Calculated properties

[DFT-LDA] rock-salt TiN in Fm-3m, +1% uniaxial strain along [001]: density = 5.606 g/cm³, mean distance to the nearest neighbour = 2.084 Å, shortest distance from Ti to its first shell of neighbours = 2.084 Å, longest distance from Ti to its first shell of neighbours = 2.109 Å, mean transverse strain = -0.181 %; vs measured: unstrained TiN (face-centred cubic, Fm-3m): density 5.43 g/cm³
[r2SCAN meta-GGA] ordered MnS0.5Se0.5 in R-3m, AFM, alternating (0001) planes: net moment = 0.00 μB/atom
[DFT-LDA] In5P2As2Sb in Imm2, -3% (001) biaxial strain: energy relative to the unstrained cell = 13.30 meV/atom, mean in-plane stress, positive in tension = -2.658 GPa
[rigid-ion Morse (force field)] ZrGeO4 in P-4m2 (remark: without LO-TO splitting): top optical phonon = 1001 cm-1; vs measured: ZrGeO4 (I41/a): highest zone-centre phonon 802 cm⁻¹ (powder, Raman spectroscopy)
[DFT (PBEsol)] Nb2W3C2N3 in P-6m2, +2% biaxial strain in the (0001) plane, other dimensions held: density of states within about 0.2 eV of the Fermi level = 0.264 states/eV per atom
[PET-OMat-S (machine-learned potential)] TiVCN in P3m1: elastic constant C44 = 115.2 GPa, Poisson's ratio (Hill average) = 0.250, longitudinal speed of sound in a polycrystal = 9.535 km/s, transverse speed of sound in a polycrystal = 5.508 km/s, elastic Debye temperature = 858.6 K
[HSE06@PBE] CsRbFCl in P4mm: theoretical band gap = 6.21 eV
[DFT (PBE)] ordered AlP0.5As0.5 in P3m1, +1.2% (0001) biaxial strain: static permittivity = 11.2
[DFT (PBE)] SnCSi2O8 in C2, +3% (010) biaxial strain: volume = 13.3 Å³/atom
[PBE+D3(BJ)] ordered Zr0.5Ti0.5S2 in P-3m1, strained +3.6% in shear between [0001] and [1-100]: energy relative to the unstrained cell = 1.213 meV/atom, shear stress = 0.512 GPa
[DFT (PBE)] BaNCSCl in P21/m, uniaxial [010] strain of +1.5%: volume = 24.3 Å³/atom; vs measured: unstrained BaNCSCl (P21/m): volume 23.32 Å³/atom (diffraction)
[DFT (PBEsol)] SD-Li2PNO2: mean electron mass = 0.59 m_e
[DFT (PBEsol)] CuNiSe2 in P3m1: volume = 18.0 Å³/atom
[r2SCAN+rVV10] WMoS3Se in P3m1: theoretical band gap = 0.80 eV
[PW91] MoReS4 in Pm, uniaxial [100] strain of +1%: density of states within about 0.2 eV of the Fermi level = 0.524 states/eV per atom
[PBE+U] Ca2CrO3F in P4/nmm: net moment = 0.00 μB/atom
[PBE+U] Ca3GdNiO6 in R-3c: volume = 12.9 Å³/atom
[AM05] B20 RuSi, +3% (001) biaxial strain (remark: without LO-TO splitting): top optical phonon = 444 cm-1
[DFT (PBE)] NaLiNb2O6 in R3, +2.25% shear strain between [0001] and [1-100]: mean electron mass = 1.22 m_e
[PBE+rVV10L] TaNb3Se8 in P3m1 (remark: doubtful): density of states within about 0.4 eV of the Fermi level = 0.689 states/eV per atom
[r2SCAN meta-GGA] B2NP in P3m1: volume = 8.8 Å³/atom
[PET-MAD-S 1.6 (machine-learned potential)] In2GaAl2Sb5 in Cm, -1.5% (001) biaxial strain: energy relative to the unstrained cell = 3.288 meV/atom, mean in-plane stress, positive in tension = -1.159 GPa
[DFT-LDA] ScIn3O6 in R3: theoretical smallest direct gap = 2.218 eV
[DFT (PBE)] SrV2Rh2 in Fddd: volume = 20.4 Å³/atom
[DFT-LDA] LiH2N in P42/ncm: theoretical band gap = 3.31 eV
[optB88-vdW] TaSSe in R3m: volume = 21.3 Å³/atom
[DFT (PBE)] tetragonal perovskite SrRuO3 in I4/mcm: net moment = 0.38 μB/atom; vs measured: SrRuO3 (orthorhombic distorted perovskite (GdFeO3 type), Pnma): saturation moment per atom 0.28 μB (high-field magnetization)
[PET-MAD-S 1.6 (machine-learned potential)] MgO in Fm-3m, -1.5% uniaxial strain along [111]: volume = 9.2 Å³/atom; vs measured: unstrained MgO (Fm-3m): volume 9.35 Å³/atom (300 K, diffraction)
[PBE+D3(BJ)] AlB5As6 in Amm2, at 2 GPa: longest distance from As to its first shell of neighbours = 2.030 Å, change in volume = -6.006 %
[SevenNet-l3i5 (machine-learned potential)] BaHfZn2 in P4/mmm (remark: doubtful: it relaxed to a cell whose proportions differ from the given one's by over 8%): lowest optical phonon at the zone centre (negative if imaginary) = 63.00 cm⁻¹
[DFT (PBE)] GaAl2P3 in Cm, uniaxial [001] strain of +3%: volume = 21.3 Å³/atom
[rev-vdW-DF2] SiSeH2 in P4/mmm (remark: without LO-TO splitting): top optical phonon = 1359 cm-1